Simulation summary

compound, space group, system, functional, remark, result, measured
SnTi₂, P6₃/mmc, -1% biaxial strain in the (0001) plane, DFT (PBEsol), doubtful, mean density of states in a window of roughly ±0.2 eV centred on EF 0.603 states/eV per atom, -
MnRuAs, P-62m, -3% biaxial strain in the (0001) plane, DFT (PBEsol), -, magnetization M 1.22 μB per atom, "unstrained MnRuAs (Fe2P type, P-62m): saturation moment per atom 1.3 μB"
rock-salt yttrium arsenide, Fm3̄m, -, DFT (r2SCAN), -, mean atomic volume 24.7 Å^3/atom, volume 24.21 Å³/atom (diffraction)
NbO₈TiV₂, Pm, +1.5% uniaxial strain along [001], PET-OMat-S (machine-learned potential), doubtful: it relaxed to a cell whose proportions differ from the given one's by over 8%, mean atomic volume 18.0 Å^3/atom, -